First-principles data

In experiments on GaCl3 (C2/m), the volume is 29.31 Å³/atom (diffraction). Within rVV10, gallium chloride (P-1) is found to have an atomic volume of 28.4 Å³ per atom. Ca3MgSc2Ag6 (I4mm) was studied in r2SCAN, where its atomic volume equals 22.1 Å³ per atom. Within HSE06, ordered LaW2Si0.5Ge1.5C (I4mm) is found to have an atomic volume of 16.7 Å³ per atom. cristobalite-like GeSe2 (I-42d) was studied in r2SCAN, where its atomic volume equals 28.1 Å³ per atom. WKRb2S4 (I-42m) was studied in r2SCAN+SOC, where its atomic volume equals 30.9 Å³ per atom. Mn2YSi2 (Fmmm) was studied in HSE06 (remark: doubtful), where its atomic volume equals 17.9 Å³ per atom. Within r2SCAN+D3(BJ)-ATM, ordered Sr0.5Ca0.5TiN2 (P4mm) is found to have an atomic volume of 13.8 Å³ per atom. CsTlCu2BrCl3 (P1) was studied in PET-OMAD-S (machine-learned potential), where its atomic volume equals 30.8 Å³ per atom. Ge2Si3 (R3m) was studied in PET-OMat-S (machine-learned potential), where its atomic volume equals 21.6 Å³ per atom. W5MoNb6 (Imm2) was studied in PBEsol, where its atomic volume equals 16.4 Å³ per atom. Al5GaPAs5 (P3m1) (-2.4% biaxial strain parallel to (0001)) was studied in PBEsol, where its atomic volume equals 21.6 Å³ per atom. Within r2SCAN+rVV10, SrGe2I6 (C2/m) is found to have an atomic volume of 39.0 Å³ per atom.